First-principles data

| compound | space group | lab value | theory | volume per atom [Å^3/atom] |
|---|---|---|---|---|
| Fe3Ge | Immm | Fe3Ge (P63/mmc): volume 12.21 Å³/atom (diffraction) | r²SCAN | 12.3 |
| LuGaO | P-3 | - | r²SCAN | 15.8 |
| Al5N4 | Cmc21 | - | r²SCAN | 11.3 |
| ZnGeSiO5 | P-1 | - | r²SCAN | 10.3 |
| ScMo(BO3)2 | C2/c | - | r²SCAN | 10.0 |
| Sr2AlSbO5 | P212121 | - | r²SCAN | 14.8 |
| Co3WN5 | C2221 | - | r²SCAN | 11.8 |
| PdHf2O6 | R-3m | - | r²SCAN | 13.1 |
| Fe3Ru3Ag | P3m1 | - | r²SCAN | 13.5 |
| Al2O3 | P-1 | Al2O3 (R-3c): volume 8.47 Å³/atom (diffraction) | r²SCAN | 8.8 |
| Cu3ZrO4 | P-1 | - | r²SCAN | 11.2 |
| La6Gd2O11 | P-3m1 | - | r²SCAN | 17.2 |